| Formula | Symmetry | Case | Functional | Remark | Atomic volume [Å3/atom] | experiment |
|---|---|---|---|---|---|---|
| HfSeTe | Immm, no. 71 | pressurized to 4.5 GPa | r2SCAN+D3(BJ) | - | 31.1 | - |
| KErO2 | R-3m, no. 166 | ε_[0001] = -0.8%, uniaxial | DFT-PBEsol | doubtful: the cells may be in different spin or electronic states, so their differences needn't come from the stated change | 15.5 | unstrained KErO2 (R-3m): volume 15.78 Å³/atom (diffraction) |